DFT-PBEsol predicts that tetragonal NiRu intermetallic (P4/mmm) (lattice fixed to that of NiFe) (remark: without LO-TO splitting) has a highest optical phonon frequency at Γ of 316 1/cm.
DFT-r2SCAN gives Sr2HfPbO6 (I4/m) a computed bandgap of 2.6 eV.
GFN1-xTB (tight binding) gives monoclinic GeSi2N4 (Pm) (ε_biax = +1% in the (001) plane) a mean atomic volume of 12 Å^3/atom.
DFT-PBE gives orthorhombic potassium strontium vanadium oxide KSrVO4 (Pnma) (ε_biax = +1.5% in the (100) plane) an elastic strain energy of 2.001 meV/atom and a direction-averaged in-plane stress σip (positive for tension) of 1.537 GPa.
rev-vdW-DF2 gives hexagonal BiSbAs2Cl2 (P-6m2) a mean density of states in a window of roughly ±0.2 eV centred on EF of 0.530 states/eV per atom.
DFT-PBE gives orthorhombic BaPbPI (Pmm2) (1.5 GPa) a d_max from P to its first coordination shell of 3.036 Å and a volume strain εV of -8.028 %.
DFT-r2SCAN predicts that NiZnInSb (P3m1) has a mean density of states in a window of roughly ±0.2 eV centred on EF of 0.369 states/eV per atom and a ⟨vF⟩ of 8.013 10⁵ m/s.
PBEsol+D3 predicts that a sheet of ordered In0.5Ga0.5S (remark: doubtful) has an ionisation energy of 6.4 eV.
PBE0@PBE predicts that tetragonal ordered Sn0.5Si0.5O2 (P-42_1m) (lattice fixed to that of SnGeO4) has a computed bandgap of 3.8 eV.
HSE06+D3(BJ) gives monoclinic silver copper iodide AgCu5I6 (Pm) (+1.5% strain along [010], no Poisson relaxation) a computed min. direct gap of 2.474 eV.
rev-vdW-DF2 gives rhombohedral AuFeOS (R3m) (under biaxial strain of +2.4% in the (0001) plane, other dimensions fixed) a net magnetic moment μ of 0.5 Bohr magnetons per atom.
PBE+D3(BJ) gives rhombohedral WS2 a mean atomic volume of 17 Å^3/atom. Experiment gives it a volume of 17.74 Å³/atom (diffraction).
DFT-PBEsol predicts that monoclinic VCuBr2F (P2/m) has a mean density of states in a window of roughly ±0.2 eV centred on EF of 0.518 states/eV per atom, a spin polarisation near the Fermi level of 99.82 % and a largest atomic spin magnetic moment of 2.458 μ_B.
DFT-PBEsol predicts that trigonal ordered Mg0.75Zn0.25O (P3m1) has a conduction-band effective mass of 0.30 m_e.
SCAN gives tetragonal Sn2CSi5 (P-42m) a mean atomic volume of 20 Å^3/atom.
HSE06@PBE gives hexagonal indium aluminum sulfide InAlS3 (P6_3/mmc) a computed bandgap of 2.2 eV.